At the DFT-PBEsol level, the (010) surface of V3C2 (Cmcm) (9.3 Å film) shows a calculated band gap of 0.00 eV.
According to r2SCAN+D3(BJ)-ATM, a (101̄0) slab of ordered Sc₂AgIn₀.₅Al₀.₅ (R3̄m, rhombohedral) (5.6 Å thick film) has a DOS near EF (about ±0.2 eV) of 0.836 states/eV per atom.
According to DFT-r2SCAN, a (1 0 0) slab of ordered AlP₀.₅As₀.₅ (Pca2₁, orthorhombic) (3.4 Å thick film) has a VBM depth below vacuum of 5.94 eV.
According to PBEsol+D3(BJ), a (101̄1) slab of SrSn₂Ge₂ (P3̄m1, trigonal) (10.6 Å thick film) (remark: doubtful: it includes the strain energy of another functional's geometry) has a surface energy per unit area of 0.78 J/m^2.
According to SOGGA, a N-on-O substitution (N_O) in Y₅Ge₃O (P6₃/mcm, hexagonal) (1 of 4 replaced) has a DOS near EF (about ±0.4 eV) of 0.362 states/eV per atom.
According to DFT-HSE06, a (1 0 0) slab of Tl₂MnSnTe₄ (I4̄2m, tetragonal) (8.4 Å thick film) (remark: not the ground state) has an avg. NN distance rNN of 2.945 angstrom, a slab thickness d between the centres of the outermost atoms of 7.370 angstrom and a separation of the closest pair of atoms of 2.735 angstrom.
At the DFT-PBEsol level, Bi substituting for Sb in Y2Sc2CSb2 (I4/mmm) (1 in 10) shows a DOS near EF (about ±0.4 eV) of 0.705 states/eV per atom.
According to MACE-MPA-0 (machine-learned potential), a Fe-on-Os substitution (Fe_Os) in OsClBr₃ (Cc, monoclinic) (1 of 6 replaced) (remark: doubtful: it includes the strain energy of another functional's geometry) has a ΔE_sub of -1.24 eV.
According to DFT-r2SCAN, a (0 0 1) slab of ordered Ta₀.₈Nb₀.₂ (I4/m, tetragonal) (9.8 Å thick film) has a surface energy per unit area of 2.63 J/m^2.
According to DFT (LDA), V8Ga4B3C (R3m) has a DOS near EF (about ±0.4 eV) of 0.512 states/eV per atom.
According to DD-RSH-CAM, Sc substituting for In (site 2 of 3) in InGaN2 (Pm) (1 in 6) has a calculated largest spacing between adjacent energy levels near the Fermi level of 1.744 eV and a calculated energy of the lowest unoccupied state relative to the highest occupied state of 1.744 eV. In the lab, In0.5Ga0.5N (alloy, wurtzite, P63mc) shows a band gap of 1.75 eV (film, 295 K, optical absorption).
According to OFR2, Ir₇Rh₃ (C2/m, monoclinic) has a DOS near EF (about ±0.2 eV) of 1.033 states/eV per atom.